First-principles data

Q: What does HSE06 give for tetragonal potassium tellurate(VI) (space group No. 139) (in the unit cell of Rb2TeO4)?
A: The calculated smallest direct gap is 3.446 eV.

Task: estimate the PBEsol result for Mg3AgZn2 (space group P4/mmm).
Answer: ρ0λ along c 11.15 10⁻¹⁶ Ω m²

Task: estimate the PBEsol result for hexagonal Zr4C2SbS (space group No. 187).
Answer: bulk modulus B0 162 GPa

Task: estimate the PET-MAD-S 1.6 (machine-learned potential) result for tetragonal Au6PdAg (space group No. 139) (remark: without LO-TO splitting).
Answer: maximum zone-center phonon frequency (no LO-TO splitting) 154 1/cm

Task: estimate the EV93 result for RbNaCdTe2 (space group I-4m2).
Answer: effective mass of electrons 0.21 mₑ

Q: What does MACE-MPA-0 (machine-learned potential) give for K2AcScSe4 (space group P2/m) (remark: without LO-TO splitting)?
A: The maximum zone-center phonon frequency (no LO-TO splitting) is 207 1/cm.

Task: estimate the rev-vdW-DF2 result for orthorhombic InAl2Y6Cd3 (space group No. 71) (remark: doubtful: it includes the strain energy of another functional's geometry).
Answer: formation enthalpy -0.44 eV atom⁻¹

Q: What does r2SCAN give for monoclinic Ge3S2Se (space group No. 15)?
A: The lowest ω_opt(Γ) (< 0 if imaginary) is -128.8 1/cm.

Task: estimate the LC-ωPBE result for tetragonal VRb2F4 (space group No. 139) (-0.5% (001) biaxial strain).
Answer: net magnetic moment μ 0.00 μB/atom

Task: estimate the PBEsol+D4 result for trigonal Ga3Hg3Te2SeI3 (space group No. 157) (remark: doubtful).
Answer: average ε∞ 9.306 and polarization-averaged long-wavelength refractive index 3.051

Q: What does r2SCAN give for tetragonal In2Au4YLa5 (space group No. 107) (in the unit cell of La5YAu4Ag2) (remark: doubtful: the average over energy may be far from the value at the Fermi level itself, and can even change the other way)?
A: The DOS near EF (about ±0.4 eV) is 0.785 states/eV per atom.

Task: estimate the HSE06 result for gamma-MoC (space group P-6m2) (+1% biaxial strain in the (10-10) plane).
Answer: calculated bandgap 0.00 eV
Experiment gives unstrained MoC (NaCl type, Fm-3m) a band gap of 0 eV (a metal, no gap).

Q: What does HSE06 give for orthorhombic Cd4ZnSSe4 (space group No. 44) (under +3% shear between [100] and [010]) (remark: without LO-TO splitting)?
A: The maximum zone-center phonon frequency (no LO-TO splitting) is 271 1/cm.

Q: What does r2SCAN give for tetragonal AlGa4P4As (space group No. 119) (remark: without LO-TO splitting)?
A: The maximum zone-center phonon frequency (no LO-TO splitting) is 457 1/cm.

Task: estimate the PBEsol result for perovskite gadolinium scandium oxide.
Answer: net magnetic moment μ 1.40 μB/atom

Task: estimate the HSE06 result for tetragonal Au3HgY2Mg2 (space group No. 107).
Answer: DOS near EF (about ±0.2 eV) 0.380 states/eV per atom, Voigt–Reuss–Hill shear modulus 34.01 GPa, Young's modulus E in the Hill approximation 88.07 GPa, c11 122.1 GPa, c12 27.27 GPa and c13 58.81 GPa

Task: estimate the PBEsol result for orthorhombic AgLi2Pd3Sc6 (space group No. 71).
Answer: bulk modulus B0 88 GPa

Task: estimate the MGGAC result for tetragonal VRb2KO4 (space group No. 121) (pressure: 2.5 GPa).
Answer: calculated bandgap 4.43 eV

Q: What does HISS+SOC give for tetragonal Ca4GeTe5 (space group No. 79)?
A: The mean atomic volume is 31.8 A^3/atom.

Task: estimate the r²SCAN+rVV10 result for trigonal Ga2Ni2YMg (space group No. 164).
Answer: formation enthalpy -0.51 eV atom⁻¹

Task: estimate the r2SCAN result for orthorhombic Ca3PI3 (space group No. 25).
Answer: average ε∞ 3.908 and polarization-averaged long-wavelength refractive index 1.977

Q: What does r²SCAN+SOC give for BaAs3 (space group C2/m) (+1.6% biaxial strain in the (001) plane, other dimensions held)?
A: The DOS near EF (about ±0.2 eV) is 0.043 states/eV per atom.

Q: What does MACE-MPA-0 (machine-learned potential) give for tetragonal Bi2Ca2RbCs (space group No. 99)?
A: The mean atomic volume is 43.7 A^3/atom.

Task: estimate the DD-r²SCANH result for orthorhombic AlGa2InSb4 (space group No. 38).
Answer: calculated bandgap 0.71 eV

Q: What does rVV10 give for tetragonal Ca4Cl3FAt4 (space group No. 121) (remark: without LO-TO splitting)?
A: The maximum zone-center phonon frequency (no LO-TO splitting) is 282 1/cm.

Q: What does LDA give for CdI2-type hafnium(IV) sulfide?
A: The calculated bandgap is 0.94 eV.
When it is measured, the band gap is 2.0 eV (1T layered).

Q: What does PET-OMat-S (machine-learned potential) give for tetragonal Ga4ReMn3Si4 (space group No. 107)?
A: The mean atomic volume is 12.9 A^3/atom.

Task: estimate the PET-OMat-S (machine-learned potential) result for cubic Ru3Ti (space group No. 221) (in the unit cell of TiCo3) (remark: without LO-TO splitting).
Answer: maximum zone-center phonon frequency (no LO-TO splitting) 386 1/cm

Task: estimate the EAM (force field) result for orthorhombic Cu3Ti (space group No. 59) ([100] axis strained uniaxially by -1.5%).
Answer: lowest ω_opt(Γ) (< 0 if imaginary) 79.22 1/cm

Task: estimate the PBEsol result for gallium(III) antimonide-I (-1% (001) biaxial strain).
Answer: mean atomic volume 28.2 A^3/atom

Q: What does WC give for orthorhombic molybdenum(VI) sulfide (space group No. 74)?
A: The calculated bandgap is 0.00 eV.

Q: What does rev-vdW-DF2 give for trigonal Li3HF2 (space group No. 164)?
A: The mean atomic volume is 8.4 A^3/atom.